Calculated properties

ordered Sn0.25Si0.25Ge0.5 in P-4m2, under biaxial strain of -1.5% in the (001) plane; r²SCAN; E(ε) − E(0): 4.614 meV atom⁻¹; average in-plane normal stress (+ tensile, − compressive): -1.927 GPa
HfAuGa in P-6m2; LDA (remark: doubtful: the cell's symmetry or starting geometry may have kept it from a lower structure); density of states within about 0.4 eV of the Fermi energy: 0.459 states/eV per atom
Fr2Au6Se3S in Cm; optPBE-vdW; mean atomic volume: 32.6 Å³/atom
WMoN2 in P3m1; r²SCAN; density of states within about 0.2 eV of the Fermi energy: 0.639 states/eV per atom; average electron speed at the Fermi level: 3.738 10⁵ m/s; free-carrier plasma energy averaged over all directions: 5.149 eV; ab-plane unscreened plasma frequency: 4.541 eV; c-axis Drude plasma frequency: 6.187 eV; mean ρ0 × λ over crystal directions: 9.216 10⁻¹⁶ Ω m²
Ba4Sr6PdPt in C2/m; PET-OMAD-S (machine-learned potential); enthalpy of formation: -0.26 eV per atom
Mg4IrPdGe2 in P-6m2; MACE-MPA-0 (machine-learned potential); mean atomic volume: 17.8 Å³/atom
KNaCdSiS2Se2 in P1; r²SCAN; enthalpy of formation: -1.01 eV per atom
Ta3FeRh2 in P4/mmm; OFR2; enthalpy of formation: -0.31 eV per atom
MgSnSb2 in I-42d; LDA; enthalpy of formation: -0.11 eV per atom
Ca2ZrPbO6 in R3; PBEsol; G_VRH: 61.75 GPa; E_VRH: 160.9 GPa; C11: 243.7 GPa; C12: 117.5 GPa; C13: 89.51 GPa; C33: 173.3 GPa
BSb in P42/mnm; MACE-MPA-0+D3(BJ) (machine-learned potential) (remark: without LO-TO splitting); maximum zone-center phonon frequency (no LO-TO splitting): 504 cm^-1
hcp ruthenium, +3% strain applied along the [11-20] axis; GFN1-xTB (tight binding); mean atomic volume: 14.3 Å³/atom; vs measured: unstrained Ru (P63/mmc): volume = 13.55 Å³/atom (diffraction)